ErIrB4 [Pbam]
functional: DFT-r2SCAN
formation energy from the elements: -0.68 eV atom⁻¹

Hf3P [I-4]
functional: DFT-r2SCAN
formation energy from the elements: -0.85 eV atom⁻¹

Cd3InNS3 [Cm]
functional: r2SCAN+rVV10
formation energy from the elements: -0.52 eV atom⁻¹

DyScRu4Si2C2 [Amm2]
functional: DFT-PBEsol
formation energy from the elements: -0.59 eV atom⁻¹

TiMoB4 [P6/mmm]
functional: DFT-r2SCAN
formation energy from the elements: -0.71 eV atom⁻¹

ordered CaCd0.5Zn0.5ZrTiO6 [P42]
functional: MS2
formation energy from the elements: -2.91 eV atom⁻¹

CaIr2Be3 [P6/mmm]
functional: DFT-PBEsol
formation energy from the elements: -0.37 eV atom⁻¹

delafossite copper(I) gallium oxide [R-3m]
functional: DFT-r2SCAN
formation energy from the elements: -1.51 eV atom⁻¹

KZr2N3 [P-3m1]
functional: DFT-r2SCAN
formation energy from the elements: -1.55 eV atom⁻¹

ordered Mg0.5Zn0.5Be3O4 [I-4m2]
functional: DFT-r2SCAN
formation energy from the elements: -2.70 eV atom⁻¹

NaSi2N3 [P61]
functional: DFT-r2SCAN
formation energy from the elements: -1.09 eV atom⁻¹

Ca2Bi2O7 [P3121]
functional: DFT-r2SCAN
formation energy from the elements: -1.86 eV atom⁻¹

Ti3VC4 [R-3m]
functional: DFT-r2SCAN
formation energy from the elements: -0.88 eV atom⁻¹

Na3CuTa4O12 [P-4m2]
functional: DFT-r2SCAN
formation energy from the elements: -2.72 eV atom⁻¹

Mo2Ni3P [P4332]
functional: DFT-r2SCAN
formation energy from the elements: -0.33 eV atom⁻¹

W3ReC4 [P-6m2]
functional: DFT-r2SCAN
formation energy from the elements: -0.10 eV atom⁻¹

dicalcium stannate (Ca2SnO4) [Pbam]
functional: DFT-r2SCAN
formation energy from the elements: -2.73 eV atom⁻¹

BaCdAsF [P4/nmm]
functional: r2SCAN+rVV10
formation energy from the elements: -2.12 eV atom⁻¹

tungsten monoboride (WB) [Fm-3m]
functional: DFT-r2SCAN
formation energy from the elements: -0.13 eV atom⁻¹
expt.: WB (I41/amd): formation enthalpy -17 kcal/mol (298 K)

B2 YRh
functional: DFT-r2SCAN
formation energy from the elements: -0.87 eV atom⁻¹
expt.: formation enthalpy -152.2 kJ/mol (powder, direct synthesis calorimetry at 1473 K)

MnFe4CoRh2 [P4mm]
functional: DFT-r2SCAN
formation energy from the elements: -0.21 eV atom⁻¹

pyrochlore Y2Hf2O7 [Fd-3m]
functional: DFT-r2SCAN
formation energy from the elements: -3.83 eV atom⁻¹

Ti3P [I-4]
functional: DFT-r2SCAN
formation energy from the elements: -0.91 eV atom⁻¹

ordered CaTe0.125S0.875 [Fm-3m]
functional: DFT-r2SCAN
formation energy from the elements: -2.35 eV atom⁻¹